Calculated properties

Task: estimate the PBE+U result for HfNbV2O8 (No. 47).
Answer: density of states within about 0.4 eV of the Fermi level 0.163 states/eV per atom, spin polarisation near the Fermi level 89.66 % and largest spin moment on one atom 1.560 μB

Q: What does DFT-PBE give for In_Sn in Au5Sn (No. 155) (1 in every 4 substituted) (remark: doubtful)?
A: The density of states within about 0.4 eV of the Fermi level is 0.284 states/eV per atom.

Q: What does DFT-PBE give for SrTiTe3 (P63/mmc)?
A: The density of states within about 0.4 eV of the Fermi level is 0.521 states/eV per atom.

Q: What does rVV10 give for mackinawite (iron monosulfide)?
A: The density of states within about 0.4 eV of the Fermi level is 0.613 states/eV per atom.

Task: estimate the DFT-PBE result for Ag substituting for Cu in CuZnAl4 (I422) (1 in 4).
Answer: density of states within about 0.4 eV of the Fermi level 0.272 states/eV per atom

Q: What does DFT (LDA) give for Al6CoNi2 (P-31m)?
A: The density of states within about 0.4 eV of the Fermi level is 0.579 states/eV per atom.

Task: estimate the r2SCAN+D3(BJ) result for neutral As_Ga in GaAlNAs (No. 156) (supercell of 36 atoms).
Answer: density of states within about 0.4 eV of the Fermi level 0.070 states/eV per atom

Q: What does AM05 give for TiMoP (No. 31)?
A: The density of states within about 0.4 eV of the Fermi level is 0.569 states/eV per atom.

Q: What does r2SCAN+rVV10 give for TiMoCo6 (P-6m2)?
A: The density of states within about 0.4 eV of the Fermi level is 0.886 states/eV per atom.

Q: What does DFT-PBE give for SrCu2As2 (No. 69)?
A: The density of states within about 0.4 eV of the Fermi level is 0.374 states/eV per atom.

Q: What does DFT-PBE give for Au_Ru in TaRuCoAl (No. 99) (1 in every 8 substituted)?
A: The density of states within about 0.4 eV of the Fermi level is 0.658 states/eV per atom.

Task: estimate the DFT-PBE result for Ni2CdO4 (No. 88).
Answer: density of states within about 0.4 eV of the Fermi level 0.299 states/eV per atom, spin polarisation near the Fermi level 62.28 % and largest spin moment on one atom 0.726 μB

Task: estimate the rev-vdW-DF2 result for Sb substituting for Ni in NiO (I4/mmm) (1 in 16) (remark: not the ground state).
Answer: density of states within about 0.4 eV of the Fermi level 0.664 states/eV per atom, spin polarisation near the Fermi level -38.01 %, net spin moment of the cell 25.04 μB and largest spin moment on one atom 1.390 μB

Task: estimate the DFT-r2SCAN result for a neutral Ni-on-Si antisite (next to 2 Ir, 2 Ni and 6 Si) in Ir2NiSi6 (C2/m) (36-atom cell).
Answer: density of states within about 0.4 eV of the Fermi level 0.350 states/eV per atom

Task: estimate the AM05 result for neutral Vac_Si (next to 3 C) in CSi3 (No. 156) (supercell of 36 atoms).
Answer: density of states within about 0.4 eV of the Fermi level 0.145 states/eV per atom

Experimentally, NiMnSb (F-43m) has an ordered moment of 3.85 μB (for Mn, XMCD sum rules).
Q: What does DFT-PBEsol give for half-Heusler NiMnSb (No. 216)?
A: The density of states within about 0.4 eV of the Fermi level is 0.304 states/eV per atom, the spin polarisation near the Fermi level is 65.78 % and the largest spin moment on one atom is 3.618 μB.

Q: What does r2SCAN+D3(BJ) give for Sb_S (site 2 of 3) in PtSeS (No. 156) (16.7% Sb doping)?
A: The density of states within about 0.4 eV of the Fermi level is 0.180 states/eV per atom.

Task: estimate the DFT-PBE result for FeCoSn2 (No. 191).
Answer: density of states within about 0.4 eV of the Fermi level 0.839 states/eV per atom, spin polarisation near the Fermi level -8.81 % and largest spin moment on one atom 2.103 μB

Task: estimate the DFT (LDA) result for Cu_Pt (next to 4 Ni, 4 Pd and 4 Pt) in PdCoPt3Ni3 (No. 115) (16.7% Cu doping).
Answer: density of states within about 0.4 eV of the Fermi level 1.281 states/eV per atom, spin polarisation near the Fermi level -43.73 %, net spin moment of the cell 9.464 μB and largest spin moment on one atom 1.918 μB

Task: estimate the AM05 result for a neutral B interstitial in RhO2 (P42/mnm) (24-atom cell).
Answer: density of states within about 0.4 eV of the Fermi level 0.488 states/eV per atom

Q: What does DFT-PBEsol give for Cu_Pd (next to 4 Co, 4 Pd and 4 Pt) in MnCoPd3Pt3 (No. 115) (8.33% Cu doping)?
A: The density of states within about 0.4 eV of the Fermi level is 1.130 states/eV per atom, the spin polarisation near the Fermi level is -27.36 %, the net spin moment of the cell is 29.64 μB and the largest spin moment on one atom is 3.718 μB.

Q: What does DFT-PBEsol give for Al_Mo in MoRe3S4Te4 (No. 160) (1 in every 4 substituted)?
A: The density of states within about 0.4 eV of the Fermi level is 0.329 states/eV per atom.

Task: estimate the r2SCAN+SOC result for Ge_As in CuPt-ordered Ga2AsSb (1 in every 7 substituted).
Answer: density of states within about 0.4 eV of the Fermi level 0.120 states/eV per atom

Task: estimate the LAK result for O_N (site 4 of 4) in Ti5Nb2C3N4 (No. 160) (25% O doping).
Answer: density of states within about 0.4 eV of the Fermi level 0.350 states/eV per atom

Task: estimate the DFT (LDA) result for neutral Co_Ni in CoNiSi4 (No. 166) (supercell of 24 atoms).
Answer: density of states within about 0.4 eV of the Fermi level 0.217 states/eV per atom

Task: estimate the DFT-r2SCAN result for AlB2-type yttrium diboride.
Answer: density of states within about 0.4 eV of the Fermi level 0.293 states/eV per atom

Task: estimate the MS2 result for PdNi3Si4 (No. 6).
Answer: density of states within about 0.4 eV of the Fermi level 0.285 states/eV per atom

Q: What does DFT-r2SCAN give for vanadium incorporated on the Ti sublattice in TiWGe2Si2 (No. 22) (16.7% V doping)?
A: The density of states within about 0.4 eV of the Fermi level is 0.371 states/eV per atom.

Task: estimate the rev-vdW-DF2 result for Ga (elemental gallium) (No. 166).
Answer: density of states within about 0.4 eV of the Fermi level 0.275 states/eV per atom

Q: What does DFT-r2SCAN give for Bi_Se (site 3 of 5) in Pt4Se5Te3 (No. 156) (20% Bi doping)?
A: The density of states within about 0.4 eV of the Fermi level is 0.317 states/eV per atom.

Q: What does GFN1-xTB (tight binding) give for neutral Vac_Ge in GeSi3 (No. 148) (supercell of 32 atoms)?
A: The density of states within about 0.4 eV of the Fermi level is 0.319 states/eV per atom.

Q: What does PBE+D3 give for SnSi3C2Ge2 (No. 160)?
A: The density of states within about 0.4 eV of the Fermi level is 0.135 states/eV per atom.